{"formula": "SSeW", "sg": "P-6m2, #187", "case": "at 4.5 GPa", "xc": "PBE+D3(BJ)", "calculated band gap [eV]": 0.33, "lab value": "SSeW (P3m1): optical gap 1.84 eV (film, 1 layer, photoluminescence band centre)"}
{"formula": "ScCu2GaO4", "sg": "P-3m1", "xc": "HSE06", "calculated band gap [eV]": 2.28}
{"formula": "oldhamite (CaS)", "case": "-0.75% biaxial strain in the (001) plane", "xc": "GW (G₀W₀@LDA)", "calculated band gap [eV]": 4.20, "lab value": "unstrained CaS (NaCl type, Fm-3m): band gap 4.43 eV (single crystal, 2 K, indirect, X conduction band to Γ valence band)"}
{"formula": "Zn5Se4Te", "sg": "I-4m2", "xc": "PBE+D3(BJ)", "calculated band gap [eV]": 1.02}